According to Stillinger-Weber (force field), Hg$_2$ZnTe$_3$ [Imm2] has a mean atomic volume of 31.8 Å³ per atom. According to PBE, ZrTiPtSe6 [R3] (on the lattice of ZrSnPtSe6) has a directional harmonic mean hole mass ⟨1/m$_h$*⟩⁻¹ of 0.544 m_e. According to PW91, FeCo$_2$ [C2/m] (-1.5% isotropic strain within the (001) plane) has a net spin moment of 1.91 μB per atom. At the PET-MAD-S 1.6+D3(BJ) (machine-learned potential) level, Sb8Te9 [R-3m] shows a mean atomic volume of 32.4 Å³ per atom. In the lab, it shows a volume of 31.85 Å³/atom (293 K, diffraction). At the PBEsol level, ordered In$_{0.5}$Al$_{1.5}$O$_3$ [Pm] shows an electron band mass of 0.34 m_e. At the rVV10 level, WMo$_3$SeTe$_7$ [P3m1] (-0.75% isotropic strain within the (0001) plane) shows an electron band mass of 0.57 m_e. At the PBE+D3(BJ) level, Mo$_2$SSe$_2$Te [P2$_1$/m] ((001) plane strained biaxially by +2.4%, remaining dimensions unchanged) shows an electron band mass of 0.77 m_e. According to PBE+D3(BJ), InAl3N4 [Cm] (-0.5% uniaxial strain along [001]) has a calculated min. direct gap of 2.295 eV.